{"formula": "Y2Cr2Si3", "sg": "C2/m", "xc": "HSE06", "calculated VBM–CBM gap [eV]": 0.00}
{"formula": "Cd2ZnTe3", "sg": "No. 156", "xc": "LDA", "volume [Å³ per atom]": 30.6}
{"formula": "V3Mo5", "sg": "No. 123", "xc": "r2SCAN", "lattice parameter a [angstrom]": 3.088, "cell parameter along the c axis [angstrom]": 12.33, "mass density [g/cm^3]": 8.928, "mean nearest-neighbour distance [angstrom]": 2.668}
{"formula": "Se", "sg": "No. 20", "xc": "CAM-B3LYP", "calculated VBM–CBM gap [eV]": 4.34, "observed": "Se (hexagonal, P3121): band gap = 1.74 eV (300 K)"}
{"formula": "Ca2CoPdZn", "sg": "No. 44", "xc": "PET-OMat-S (machine-learned potential)", "incompressibility [GPa]": 61}
{"formula": "MnIrCoGe", "sg": "No. 216", "xc": "r2SCAN", "N(E) within ~0.2 eV of E_F [states/eV per atom]": 0.254, "⟨v_F⟩ [10⁵ m/s]": 6.217, "degree of spin polarisation around E_F [%]": 82.27, "Hill-averaged shear modulus G_H [GPa]": 78.62, "VRH Young's modulus [GPa]": 210.2, "elastic stiffness constant C11 [GPa]": 277.6}
{"formula": "C15 ZrCo2", "case": "(001)-plane biaxial strain: +0.5%", "xc": "PBEsol", "volume [Å³ per atom]": 13.2, "observed": "unstrained ZrCo2 (Fd-3m): volume = 13.89 Å³/atom (diffraction)"}
{"formula": "Rb2Li2HfTe4", "sg": "No. 12", "xc": "HSE06", "remark": "doubtful: it includes the strain energy of another functional's geometry", "ΔH_f [eV per atom]": -1.15}
{"formula": "Y3BiO6", "sg": "No. 148", "xc": "r2SCAN+rVV10", "remark": "doubtful: it includes the strain energy of another functional's geometry", "ΔH_f [eV per atom]": -3.26}
{"formula": "WCoNi2", "sg": "I4/mmm", "xc": "PBEsol+DMFT", "highest long-lived on-site d-electron moment in the paramagnetic (PM) phase [μB]": 0.168, "largest equal-time local magnetic moment of any d shell [μB]": 1.446, "quasiparticle mass renormalisation": 1.274}
{"formula": "Hf4Al3", "sg": "No. 191", "case": "(0001)-plane biaxial strain: +4.5%", "xc": "LAK", "N(E) within ~0.2 eV of E_F [states/eV per atom]": 0.355, "strain energy per atom [meV per atom]": 65.50, "average in-plane stress (σ_xx + σ_yy)/2 (tensile > 0) [GPa]": 10.96}
{"formula": "NiVO3", "sg": "No. 148", "xc": "PBEsol", "remark": "doubtful", "volume [Å³ per atom]": 9.3}
{"formula": "LaCrSe3", "sg": "No. 148", "xc": "LDA", "remark": "doubtful: it includes the strain energy of another functional's geometry", "ΔH_f [eV per atom]": -1.09}
{"formula": "SrAg6F8", "sg": "R-3", "xc": "PET-MAD-S 1.6 (machine-learned potential)", "Hill-averaged shear modulus G_H [GPa]": 11.24, "VRH Young's modulus [GPa]": 31.81, "elastic stiffness constant C11 [GPa]": 72.56, "elastic stiffness constant C12 [GPa]": 54.37, "elastic stiffness constant C13 [GPa]": 58.34, "elastic stiffness constant C33 [GPa]": 76.63}
{"formula": "Fe5Co6Pb", "sg": "No. 71", "xc": "MACE-MPA-0 (machine-learned potential)", "wavenumber of the lowest-lying optical phonon at the Brillouin zone centre (negative if imaginary) [1/cm]": 85.09}
{"formula": "FePt2Ga", "sg": "No. 139", "xc": "r2SCAN", "magnetic moment per atom [μB per atom]": 0.87}
{"formula": "TaNbSi2P2", "sg": "Pm", "case": "on the lattice of TaNbAs2P2", "xc": "HISS", "calculated VBM–CBM gap [eV]": 0.00}
{"formula": "Ba2SiO4", "sg": "No. 11", "case": "(100)-plane biaxial strain: -1.2%", "xc": "r2SCAN-L", "m_e* [mₑ]": 0.48}
{"formula": "rhombohedral Sb2Te3", "case": "+3.38% [1-100]/[0001] shear strain", "xc": "SCAN+rVV10", "strain energy per atom [meV per atom]": 2.519, "shear stress σ_s [GPa]": 0.682}
{"formula": "Ru5Ge", "sg": "Cmmm", "xc": "PBEsol", "volume [Å³ per atom]": 13.6}
{"formula": "Ti3Mo2C2N3", "sg": "No. 160", "xc": "PET-OMat-S (machine-learned potential)", "ΔH_f [eV per atom]": -0.88}
{"formula": "Sn2Cd3Se3Te2", "sg": "No. 166", "xc": "PET-MAD-S 1.6 (machine-learned potential)", "Hill-averaged shear modulus G_H [GPa]": 22.27, "VRH Young's modulus [GPa]": 58.57, "elastic stiffness constant C11 [GPa]": 81.75, "elastic stiffness constant C12 [GPa]": 39.33, "elastic stiffness constant C13 [GPa]": 38.44, "elastic stiffness constant C33 [GPa]": 79.13}
{"formula": "Co2CrGaO6", "sg": "No. 146", "case": "(0001)-plane biaxial strain: -1.6%", "xc": "HSE06", "strong optical absorption onset E_onset at 10 μm⁻¹ [eV]": 2.905, "589 nm reflectivity [%]": 30.63, "index of refraction n for 589 nm light": 3.478, "k (589 nm)": 0.000, "index of refraction n for 193 nm light": 1.989, "k (193 nm)": 1.282}
{"formula": "SnPAs2", "sg": "No. 160", "xc": "HISS", "calculated VBM–CBM gap [eV]": 0.00}
{"formula": "AlGa3P2As2", "sg": "No. 8", "case": "at a pressure of 3 GPa", "xc": "PBEsol+D3", "volume [Å³ per atom]": 20.7}
{"formula": "V2GaGe", "sg": "No. 194", "xc": "HSE06", "volume [Å³ per atom]": 15.4}
{"formula": "CaMnCl6", "sg": "No. 148", "xc": "HSE06", "magnetic moment per atom [μB per atom]": 0.38}
{"formula": "Ca2TiSe4", "sg": "No. 65", "xc": "r2SCAN", "calculated lowest direct bandgap [eV]": 0.629}
{"formula": "C4H5BrAtN3", "sg": "No. 2", "xc": "r2SCAN+D3(BJ)", "calculated VBM–CBM gap [eV]": 1.98}
{"formula": "YZrNO2", "sg": "No. 24", "xc": "HSE06", "mass density [g/cm^3]": 5.683, "mean nearest-neighbour distance [angstrom]": 2.143, "lattice parameter a [angstrom]": 5.636, "unit-cell edge length b [angstrom]": 5.778, "cell parameter along the c axis [angstrom]": 8.116, "average distance from the Zr site to its 6 nearest neighbors [angstrom]": 2.136}
{"formula": "SrCuZnAs2", "sg": "No. 22", "case": "ordered I-4m2 structure", "xc": "r2SCAN", "lattice parameter a [angstrom]": 5.673, "unit-cell edge length b [angstrom]": 5.681, "cell parameter along the c axis [angstrom]": 12.72, "mass density [g/cm^3]": 5.936, "mean nearest-neighbour distance [angstrom]": 2.663}
{"formula": "GaBr2", "sg": "C2/m", "case": "at 3 GPa", "xc": "r2SCAN+rVV10", "lattice parameter a [angstrom]": 9.380, "unit-cell edge length b [angstrom]": 6.891, "cell parameter along the c axis [angstrom]": 5.249, "mass density [g/cm^3]": 4.610, "mean nearest-neighbour distance [angstrom]": 2.351, "shortest bond length from Br to its first coordination sphere [angstrom]": 2.303, "observed": "GaBr2 (phase not stated) at ambient pressure: density = 3.471 g/cm³"}